Simulation summary

Au (space group Im-3m) / PBE / N(E) within ~0.2 eV of EF 0.292 states/eV per atom / average Fermi velocity 13.76 10⁵ m/s
LiNbO3-type MnTiO₃, at 2.5 gigapascals / rigid-ion Morse (force field) / volume per atom 11 A^3/atom [expt.: MnTiO3 (R-3) at ambient pressure: volume = 10.89 Å³/atom (diffraction)]
orthorhombic Zr₂TiSiO₈ (space group No. 35) / rigid-ion Morse (force field) / bulk modulus 256 GPa
hexagonal ZnSnN₂ (space group No. 187) / PET-MAD-S 1.6 (machine-learned potential) (remark: doubtful: it includes the strain energy of another functional's geometry) / formation enthalpy 0.7 eV per atom
α-Ag₃VO₄, -0.75% biaxial strain parallel to (001) / r2SCAN / out-of-plane strain ε⊥ for the (001) orientation 0.824 %
rhombohedral Sb (space group R-3m), -1.5% biaxial strain in the (0001) plane, other dimensions held / PBEsol / strain energy per atom 5.858 meV atom⁻¹ / mean in-plane stress σ∥ (positive = tensile) -2.044 GPa
VGeSi (space group F222) / PBEsol / N(E) within ~0.2 eV of EF 0.605 states/eV per atom
cubic La₂Mn₂O₇ (space group No. 227) / vdW-DF-cx (remark: doubtful: it includes the strain energy of another functional's geometry) / formation enthalpy -2.8 eV per atom
monoclinic AlPS₂Te₂ (space group No. 5), +3% biaxial strain parallel to (001) / HSE06 / computed energy band gap 1.0 eV
hexagonal HfS₂ (space group No. 186) / rev-vdW-DF2 / volume per atom 22 A^3/atom
rhombohedral Ti₃NbN₄ (space group No. 166) / PBEsol / computed energy band gap 0.0 eV
cubic ThFe₂ (space group No. 227) / PBEsol (remark: without LO-TO splitting) / highest Γ-point phonon frequency 257 1/cm
monoclinic SnGe₂Si₃N₈ (space group No. 6), ε_[010] = +2%, uniaxial / PET-OMat-S (machine-learned potential) / volume per atom 12 A^3/atom
orthorhombic ordered Ta₀.₄Nb₀.₆P (space group No. 71) / r2SCAN / computed energy band gap 0.0 eV
tetragonal NaCuO (space group No. 139), +1% biaxial strain parallel to (001) / LDA / computed smallest valence-to-conduction band gap at the same k-point 1.483 eV
trigonal ordered Ge₀.₈₇₅Si₀.₁₂₅ (space group No. 156) / HSE06 / computed energy band gap 0.6 eV
monoclinic SnGe₃Se₃Te (space group No. 6) / rVV10 / lattice constant a 4.557 Å / unit-cell edge length b 4.109 Å / c 11.65 Å / ρ 5.337 g/cm^3 / mean nearest-neighbour (NN) spacing 2.661 Å / cell angle beta (conventional cell) 91.08 deg
hexagonal ordered GaSe₀.₅S₀.₅ (space group No. 186), -1.5% biaxial strain parallel to (0001) / r2SCAN+D4 / volume per atom 23 A^3/atom
tetragonal Mo₂P (space group No. 141) / PET-OMat-S (machine-learned potential) / formation enthalpy 0.2 eV per atom
monoclinic ordered Sc₀.₅In₀.₅N (space group No. 8) / BLYP / volume per atom 13 A^3/atom
cubic perovskite BaTiO₃, ε_[110] = +1%, uniaxial / GLLB-SC / computed smallest valence-to-conduction band gap at the same k-point 3.732 eV [expt.: unstrained BaTiO3 (Pm-3m): band gap = 3.41 eV (thermal gap from high-temperature equilibrium conductivity (above 600 C), conductivity minimum vs PO2)]
monoclinic Mg₃N₂O₈ (space group No. 14), ε_[001] = +2%, uniaxial / PBE / computed energy band gap 5.0 eV
rhombohedral Ga₇P₄As₃ (space group No. 146), -0.5% biaxial strain parallel to (0001) / PBEsol / volume per atom 21 A^3/atom
monoclinic HfGeSi₂O₈ (space group No. 5) / r2SCAN (remark: doubtful) / directionally averaged hole effective mass (harmonic mean) 2.985 m_e
tetragonal Pb₂SnTiO₆ (space group No. 123) / MACE-MPA-0 (machine-learned potential) / lowest zone-center optical phonon frequency (negative if imaginary) -235.6 1/cm
Pb2Sb2O5 (space group P-3m1) / rev-vdW-DF2 / formation enthalpy -1.1 eV per atom
Pt2Cu (space group I4/mmm) / r2SCAN+rVV10 / N(E) within ~0.2 eV of EF 1.125 states/eV per atom / average Fermi velocity 3.727 10⁵ m/s
orthorhombic TiTaRuCo₅ (space group No. 25), -1% biaxial strain parallel to (100) / r2SCAN / N(E) within ~0.2 eV of EF 0.978 states/eV per atom / strain energy per atom 3.148 meV atom⁻¹ / mean in-plane stress σ∥ (positive = tensile) -4.017 GPa
rhombohedral SrAg₄As₂ (space group No. 166) / revPBE / N(E) within ~0.2 eV of EF 0.082 states/eV per atom
β-Sn₃N₄ / PET-MAD-S 1.6 (machine-learned potential) (remark: without LO-TO splitting) / highest Γ-point phonon frequency 756 1/cm
SnSi2O6 (space group C222) / PBE0@PBE / computed energy band gap 5.8 eV
monoclinic WMo₇Ir₅Pt₃ (space group No. 6), ε_[001] = +1%, uniaxial / r2SCAN+rVV10 / N(E) within ~0.4 eV of EF 0.563 states/eV per atom / strain energy per atom 2.041 meV atom⁻¹ / σ (uniaxial, tension positive) 4.459 GPa